First-principles data

Compound & Space group & System & expt. & Functional & Remark & Calculated direct band gap [eV] \\
\hline
Ga2In6Te3Se5 & Pm & +2% biaxial strain in the (001) plane & - & r²SCAN+D3(BJ) & - & 0.279 \\
SnZrPb2O6 & R3m & +1.6% biaxial strain in the (0001) plane, other dimensions held & - & PBE0@PBE & doubtful: the step to a band edge, which was taken from another method's bands, may not hold here & 5.215 \\
Sb2SSe2 & P3m1 & at 3 GPa & Sb2SSe2 (alloy, Pnma): band gap 1.25 eV (nanostructure, optical absorption) & PBE+D3 & - & 0.313 \\
Ga3InO6 & R3 & - & In0.5Ga1.5O3 (alloy, monoclinic beta-Ga2O3 type (dominant), C2/m): band gap 4.55 eV (film) & PBE0 & - & 4.356 \\